DFT results

Q: What does LDA give for a 2D form of Mo2S3Se (C2/m, No. 12) (1-layer-thick film)?
A: The calculated energy band gap is 1.71 eV.
As measured, Mo2S3Se (alloy, P63/mmc) has an optical gap of 1.79 eV (1 layer, photoluminescence).

Q: What does vdW-DF give for a (001) film of VPt2 (about 13 Å thick)?
A: The electronic density of states near the Fermi level (within about 0.2 eV) is 1.168 states/eV per atom.

Task: estimate the LDA result for Al2TeSe (R3m).
Answer: calculated energy band gap 0.65 eV

Q: What does HSE06@PBE give for tetragonal perovskite strontium hafnium oxide?
A: The calculated energy band gap is 5.89 eV.
In the lab, SrHfO3 (cubic perovskite, Pm-3m) shows a band gap of 6.1 eV.

Task: estimate the PBE result for a 2D form of Zr8S8Te5Se3 (remark: doubtful).
Answer: work function 4.85 eV

Task: estimate the PBEsol result for neutral v_O (next to 2 Hg and 4 Mg) in Mg2HgZnO4 (P4/mmm, No. 123) (cell size N_atoms = 32).
Answer: electronic density of states near the Fermi level (within about 0.4 eV) 0.011 states/eV per atom

Task: estimate the HSE06@PBE result for a (010)-oriented surface of HfZrO4 (hafnium zirconate) (Pmmn, No. 59) (7.1 Å slab).
Answer: conduction band minimum below the vacuum level 1.61 eV

Task: estimate the PET-OMAD-S (machine-learned potential) result for HfTiS4 (Pc, No. 7).
Answer: wavenumber of the lowest-lying optical phonon at the Brillouin zone centre (negative if imaginary) 67.41 cm^-1

Task: estimate the LDA result for Nb3S4 (P63/m) (remark: doubtful).
Answer: electronic density of states near the Fermi level (within about 0.4 eV) 0.393 states/eV per atom

Task: estimate the PBE+D3(BJ) result for a 2D form of FeNbTe3 (P21/m, No. 11) (1-layer-thick film).
Answer: electronic density of states near the Fermi level (within about 0.2 eV) 0.389 states/eV per atom, spin polarisation in the vicinity of the Fermi level 2.09 % and maximum atom-resolved spin moment 2.151 Bohr magnetons

Q: What does PBE+D4 give for CdZn4O5 (Cm)?
A: The directional harmonic mean hole mass ⟨1/mh*⟩⁻¹ is 0.218 m_0.

Task: estimate the PBE result for N substituting for O (site 2 of 3) in Li2PdP2O7 (Imma) (1 in 14) (remark: doubtful).
Answer: net spin magnetic moment per cell 0.333 Bohr magnetons and maximum atom-resolved spin moment 0.101 Bohr magnetons

Q: What does PBE give for Ag_Au (next to 2 Au, 3 In and 4 Sn) in Au4In3Sn (Pmm2, No. 25) (12.5% Ag substitution)?
A: The electronic density of states near the Fermi level (within about 0.4 eV) is 0.332 states/eV per atom.

Task: estimate the r2SCAN result for the (100) Ca3Au surface (Pnma, No. 62) (11.7 Å slab).
Answer: electronic density of states near the Fermi level (within about 0.2 eV) 0.793 states/eV per atom

Task: estimate the PBE result for Li4PbSe2I2 (P4/mmm, No. 123).
Answer: arithmetic mean of the Voigt and Reuss shear moduli 11.22 GPa, Young's modulus (Voigt–Reuss–Hill average) 28.90 GPa, single-crystal elastic constant C11 40.73 GPa and single-crystal elastic constant C12 17.36 GPa

Q: What does PBEsol give for a (11-20)-oriented surface of BaS (barium sulphide) (P63/mmc, No. 194) (6.6 Å slab)?
A: The ionization energy is 3.87 eV.
In experiments on BaS (cubic, Fm-3m), the ionisation energy is 4.9 eV (298 K, photoelectric threshold).

Q: What does PBEsol+D3 give for the (110) NaCl-type barium monoselenide surface (6.9 Å slab)?
A: The conduction band minimum below the vacuum level is 2.57 eV.
When BaSe (cubic, Fm-3m) is measured, the electron affinity is 0.95 eV (298 K).

Task: estimate the r2SCAN result for Sc3AlIn2N6 (Cm, No. 8).
Answer: average nearest-neighbor distance around In (CN = 6) 2.280 angstrom and average nearest-neighbor distance around Al (CN = 6) 2.159 angstrom

Q: What does HSEsol give for Ag_Cu in Cu2FeSnS4 (copper iron tin sulfide) (Fmm2, No. 42) (1-in-8 replacement)?
A: The net spin magnetic moment per cell is 0.000 Bohr magnetons and the maximum atom-resolved spin moment is 3.268 Bohr magnetons.

Q: What does r2SCAN give for MgCd2SeTe2 (P3m1, No. 156)?
A: The calculated minimum direct band gap is 1.377 eV.

Task: estimate the PBE+rVV10L result for a neutral Si interstitial in Ta2SiGe (Imm2) (32-atom cell).
Answer: electronic density of states near the Fermi level (within about 0.4 eV) 0.454 states/eV per atom

Q: What does PBE give for Ti2NbTaAl8 (Cm, No. 8) (remark: doubtful: it includes the strain energy of another functional's geometry)?
A: The formation energy per atom is -0.37 eV per atom.

Q: What does PBE give for the (100) surface of GaAl4N5 (C2/m) (8.4 Å film)?
A: The mean distance to the closest neighbouring atom is 1.907 angstrom, the film thickness (nucleus to nucleus) is 7.523 angstrom and the minimum atomic pair distance r_min is 1.833 angstrom.

Q: What does r2SCAN give for neutral v_Sc in ScZrGa2Ge2 (Amm2, No. 38) (cell size N_atoms = 36)?
A: The mean radial displacement of the defect's first coordination shell (positive outward) is -0.104 angstrom and the max. displacement of host atoms is 0.167 angstrom.